Computed values

Compound, Space group, Case, experiment, Method, Remark, Result
NbMo, "Pm-3m, no. 221", -, -, AM05, without LO-TO splitting, highest phonon wavenumber at q = 0 (without LO–TO splitting) 260 cm⁻¹
CaAlSiH, P3m1, -3% biaxial strain in the (0001) plane, -, HSE06@PBE, -, calculated energy band gap 0.9 eV
antifluorite disodium sulfide, -, -, volume = 23.39 Å³/atom (diffraction), r2SCAN, -, mean atomic volume 23 Å^3/atom
H2CdO2, P-3m1, -0.8% biaxial strain in the (0001) plane, -, PET-MAD-S 1.6+D3(BJ) (machine-learned potential), -, elastic strain energy 0.610 meV/atom; average of the two in-plane principal stresses (tension taken as positive) -1.266 GPa
Ti2RuAl, "Fm-3m, no. 225", -, -, PBEsol, without LO-TO splitting, highest phonon wavenumber at q = 0 (without LO–TO splitting) 349 cm⁻¹
Al2InN3, P-3m1, -, -, PBEsol, -, Hill shear modulus 154.1 GPa; Young's modulus (Voigt–Reuss–Hill average) 377.6 GPa; elastic stiffness coefficient c11 460.4 GPa; elastic stiffness coefficient c12 133.5 GPa; elastic stiffness coefficient c13 85.50 GPa
ZB gallium(III) arsenide, -, -1.2% equibiaxial strain in (001), unstrained GaAs (F-43m): volume = 22.59 Å³/atom (diffraction), PET-MAD-S 1.6 (machine-learned potential), -, mean atomic volume 23 Å^3/atom
InGaN2, R3m, +3.6% uniaxial strain along [0001], -, PBEsol, without LO-TO splitting, highest phonon wavenumber at q = 0 (without LO–TO splitting) 614 cm⁻¹
hafnon (hafnium orthosilicate), -, at p = 6 GPa, "HfSiO4 (I41/amd) at ambient pressure: highest zone-centre phonon = 1022 cm⁻¹ (powder, Raman spectroscopy)", PBEsol, without LO-TO splitting, highest phonon wavenumber at q = 0 (without LO–TO splitting) 1047 cm⁻¹
calcium acetylide-I, "I4/mmm, no. 139", "+1.5% [110] uniaxial strain, lateral dimensions fixed", -, r2SCAN, -, avg. NN distance r_NN 1.695 Å; shortest Ca nearest-neighbour distance 2.576 Å; distance from Ca to its farthest first-shell neighbor 2.849 Å
LiRuAl2, "Fm-3m, no. 225", -, -, PET-OMAD-S (machine-learned potential), -, E_form -0.5 eV per atom
ScAuGe, "P6_3mc, no. 186", -, -, PBEsol, -, "direction-averaged Drude plasma frequency 1.522 eV; ħω_p,ab 1.678 eV; c-axis unscreened plasma energy 1.146 eV; direction-averaged ρλ 73.41 10⁻¹⁶ Ω m²; basal-plane ρλ 73.74 10⁻¹⁶ Ω m²; ρ × λ parallel to the c axis 72.78 10⁻¹⁶ Ω m²"
rutile HfO2, P42/mnm, -, HfO2 (phase not stated): smallest direct gap = 5.9 eV, GW (G0W0@PBE), -, calculated minimum direct band gap 5.530 eV
rock-salt RbCl, Fm-3m, at 2 GPa, "RbCl (Fm-3m) at ambient pressure: linear thermal expansion coefficient = 40.2 10⁻⁶/K (295 K, compiled room-temperature measurements), Grüneisen parameter = 1.53 (298.15 K, thermodynamic)", PBEsol, doubtful, mean linear expansion coefficient α at 300 K 21.93 ×10⁻⁶ K⁻¹; mean Gruneisen parameter ⟨γ⟩ (300 K) 1.364
Ga2AlN3, P-3m1, on the lattice of Sc2AlN3, "Ga2AlN3 (alloy, P63mc): band gap = 4.09 eV (film, photoluminescence peak)", rSCAN, -, calculated energy band gap 1.2 eV
SiTiN2, R-3m, -, -, PBEsol, -, average DOS within approximately ±0.2 eV of the Fermi level 0.156 states/eV per atom; average Fermi velocity 4.004 10⁵ m/s; Hill shear modulus 249.2 GPa; Young's modulus (Voigt–Reuss–Hill average) 580.5 GPa; elastic stiffness coefficient c11 650.8 GPa; elastic stiffness coefficient c12 137.6 GPa